Simulation summary

rhombohedral CaMgGe2Si2 (R3m, No. 160)
functional: PET-OMat-S (machine-learned potential)
lowest zone-centre optic mode frequency (negative when imaginary): 86.88 cm^-1

monoclinic CuP2 (P21/c, No. 14)
functional: GGA-PBE
calculated width of the largest electronic gap close to EF: 0.807 eV
calculated highest occupied to lowest unoccupied eigenvalue gap: 0.807 eV
expt.: band gap = 1.51 eV (optical absorption edge at room temperature)

NiZnAl4 (I422), (100) surface, 6.0 Å film
functional: LDA
remark: doubtful: it includes the strain energy of another functional's geometry
surface energy: 1.29 J/m²

Ga3AlP4 (P-4m2), neutral P-on-Ga antisite (site 2 of 2), 32-atom cell, from the pure elements
functional: r²SCAN
remark: doubtful: it includes the strain energy of another functional's geometry
E_form: 3.06 eV

rock-salt NaF (Fm-3m, No. 225), (001) face, 13.9 Å thick film
functional: revPBE+D3(BJ)
CBM depth below vacuum: 0.99 eV

NiAgAl2 (R-3m)
functional: GGA-PBE
remark: doubtful: it includes the strain energy of another functional's geometry
formation energy: -0.22 eV atom⁻¹

orthorhombic ZrO2 (Pca21, No. 29), (100) face, 5.3 Å thick film
functional: HSE06@PBE
calculated E_gap: 5.64 eV
expt.: ZrO2 (phase not stated): band gap = 5.8 eV (gate oxide)

rhombohedral TaNbVN3 (R3, No. 146), molybdenum substituting for tantalum, 1 out of 4
functional: GGA-PBE
energy of substitution: 1.26 eV

marcasite-type FeSe2 (Pnnm, No. 58), (010) face, 14.5 Å thick film
functional: HSE06
remark: doubtful
CBM depth below vacuum: 4.85 eV

orthorhombic ordered W0.25Mo0.75S1.5Se0.5 (Pmm2, No. 25), bromine substituting for selenium, 1 out of 4
functional: HSE06
calculated width of the largest electronic gap close to EF: 0.647 eV
calculated highest occupied to lowest unoccupied eigenvalue gap: 0.000 eV
net μ_spin per cell: 1 Bohr magnetons
maximum atom-resolved spin moment: 0.355 Bohr magnetons

IrCuAl2, (110)-oriented slab, ~8 Å thick
functional: GGA-PBE
electronic density of states near the Fermi level (within about 0.2 eV): 0.422 states/eV per atom

Al4N3F3 (C2), (100) surface, 16.4 Å film
functional: r²SCAN
CBM depth below vacuum: 2.82 eV